formula  space group  system  expt.  theory  remark  result
MgTiN2  Cm  -  -  r²SCAN  -  density 4.25 g/cm³; cohesive energy 5.56 eV/atom
chalcopyrite zinc silicon diphosphide  -  -  -  r2SCAN+rVV10  -  net magnetic moment 0.00 μB/atom
Ag3 O2  Immm  wavelength: 633, thickness: 10  -  GGA-PBEsol  -  yellowness b* -8; chroma C* 9; share of sunlight that a flat surface absorbs 58 %; transmittance of daylight through a film 10 nm thick 47 %; width of the hyperbolic range of photon energy 0.00 eV; contrast of the reflectance between polarisations at 633 nm 19 points
La3 Na3 Pb2 Se8  C222  temperature: 300, doping: 18  -  a constant relaxation time in r2SCAN  -  Seebeck coefficient with 10¹⁸ electrons per cm³ at 300 K from the bands alone -436 μV/K; Seebeck coefficient with 10¹⁸ holes per cm³ at 300 K from the bands alone 487 μV/K
As2 K1 Zn2  I4/mmm  -  -  GGA-PBEsol  -  net magnetic moment 0.00 μB/atom
Pt1 Ra4 Se3  P4/mmm  -  -  r2SCAN+rVV10  -  net magnetic moment 0.00 μB/atom
Hg1 K2 Se4 Sn1  I-42m  -  -  r2SCAN+rVV10  -  net magnetic moment 0.00 μB/atom
In1 Sb1 Te1 Zn1  R3m  -  -  r2SCAN+rVV10  -  static dielectric constant 13.4
ordered GaSn0.5Si0.5S3  P1  -  -  r2SCAN+rVV10  -  shear modulus 17 GPa; Young's modulus 43 GPa
Br1 P1 Sr2  R-3m  -  -  r2SCAN+rVV10  -  density 3.79 g/cm³; energy above competing phases -57 meV/atom; cohesive energy 4.06 eV/atom
BaGa2H2  P-3m1  -  volume = 17.40 Å³/atom (diffraction)  r²SCAN  -  volume 17.5 Å³/atom
Cu1 Sb3 Ti2  P-4m2  -  -  r²SCAN  the magnetic order is undecided  largest atomic moment 0.19 μB; magnetisation 0.05 T; size of the spin polarisation at Fermi level 14 %
Cl7 Cs2 Cu1  I4/mmm  -  -  the Bethe-Salpeter equation (on r2SCAN's bands)  -  binding energy of the lowest singlet exciton by the Bethe-Salpeter equation 0.974 eV; height of the first bright exciton above the lowest singlet 592 meV; separation of the lowest singlet from the first that isn't dark 592 meV; total oscillator strength of the first bright exciton 1.88 per nm³; best-polarised oscillator strength of the first bright exciton 2.8 per nm³; height of the lowest singlet exciton above the lowest triplet 268.3 meV
Ba2 C6 Ir1 Si1  P-6m2  -  -  r2SCAN, from the optical spectrum  -  plasma energy of the free electrons 4.22 eV
cubic dysprosium dihydride  -  -  formation enthalpy = -52.7 kcal/mol (from dissociation pressures)  r²SCAN  -  formation energy -0.80 eV/atom
2H-YCuO2  P63/mmc  -  -  r²SCAN  -  density 5.00 g/cm³; energy above competing phases 17 meV/atom; cohesive energy 6.02 eV/atom
YbAg3  Pm-3m  -  -  GGA-PBE  -  density 9.70 g/cm³; energy above competing phases 120 meV/atom; cohesive energy 2.45 eV/atom; states at Fermi level 0.78 per eV per atom
BaIr2B2  I4/mmm  -  -  r2SCAN+rVV10  -  formation energy -0.58 eV/atom
ordered Mg0.5Cd0.5S2C2N2  P21  -  -  an optimally tuned hybrid (PBE-based)  -  tuned share of exact exchange at short range 48.2 %; spread of the Wannier function that it's tuned on 3.04 Å²
Ba2 Bi1 O6 Pa1  R-3  -  -  r²SCAN  -  calculated least direct gap 2.81 eV
ordered Tl4BSe3Br0.5Cl0.5  Cm  -  -  r²SCAN  -  volume 30.3 Å³/atom
O4 Pt1 Si1 Sn3  R3m  -  -  r2SCAN+rVV10  -  density 7.78 g/cm³; energy above competing phases 48 meV/atom; cohesive energy 5.41 eV/atom
Ac1 B1 O3  R3m  -  -  r²SCAN  -  density 7.16 g/cm³; energy above competing phases 66 meV/atom; cohesive energy 6.95 eV/atom
Hg1 Li4 Sb2  R-3m  -  -  HSE  -  calculated band gap 0.00 eV